We ran DFT (PBEsol) on In2Ga3AlAs6 [Cm] (remark: doubtful: the gap is so narrow that the bands may be inverted) and found that its hole effective mass (harmonic mean over directions) is 0.054 m_0.

We ran PBE+D3 on monoclinic BiSSb3Se5 [Cm] (remark: doubtful: the gap is so narrow that the bands may be inverted) and found that its hole effective mass (harmonic mean over directions) is 0.312 m_0.

When a free-standing 2D crystal of trigonal HfSSe [P3m1] (3 layers) is calculated with DFT (PBE), the hole effective mass (harmonic mean over directions) is 0.219 m_0.

We ran DFT (r2SCAN) on half-Heusler LuNiSb and found that its hole effective mass (harmonic mean over directions) is 0.211 m_0. When it is measured, the hole mass is 1.2 m_e (300 K, density-of-states mass).

When a free-standing 2D crystal of hexagonal GaInTe2 [P63mc] (2 layers) is calculated with PBE+D3(BJ), the hole effective mass (harmonic mean over directions) is 1.277 m_0.

When a sheet of InAlSe2 is calculated with PBE+rVV10L, the hole effective mass (harmonic mean over directions) is 3.090 m_0.

When a free-standing 2D crystal of orthorhombic GeS [Pnma] (3 layers) is calculated with GLLB-SC (remark: doubtful), the hole effective mass (harmonic mean over directions) is 2.189 m_0.

When trigonal Al2AsInP2 [P3m1] is calculated with DFT (PBE), the hole effective mass (harmonic mean over directions) is 0.261 m_0.

We ran optB86b-vdW on Pb4Ga2NbVO12 [I4/mmm] (remark: doubtful: the gap is so narrow that the bands may be inverted) and found that its hole effective mass (harmonic mean over directions) is 0.435 m_0.

When monoclinic S6Sb8SeTe5 [Pm] is calculated with PBE+D3(BJ), the hole effective mass (harmonic mean over directions) is 0.287 m_0 and the Sb4S3Se3–Sb4S3Te3 mixing energy (P21/m endmembers as reference) is 4.875 meV/atom.

We ran mBJ on AgMg2GaSe2S2 [Pmn21] (remark: doubtful) and found that its hole effective mass (harmonic mean over directions) is 1.195 m_0.

When orthorhombic O4SiSn [C2221] is calculated with DFT (PBEsol) (remark: doubtful), the hole effective mass (harmonic mean over directions) is 3.836 m_0.

We ran PBE+D3(BJ) on monoclinic MoS3Se3W2 [Cm] and found that its hole effective mass (harmonic mean over directions) is 0.739 m_0.

When monoclinic Al4N6ScY [Pm] is calculated with DFT (PBE), the hole effective mass (harmonic mean over directions) is 0.626 m_0 and the YSc5N6–YAl5N6 mixing energy (P2/m endmembers as reference) is 70.17 meV/atom.

When a free-standing 2D crystal of rhombohedral In2SSe [R3m] (3 layers) is calculated with DFT (LDA) (remark: doubtful), the hole effective mass (harmonic mean over directions) is 1.861 m_0.

We ran DFT (PBE) on cubic AsB [F-43m] and found that its hole effective mass (harmonic mean over directions) is 0.229 m_0.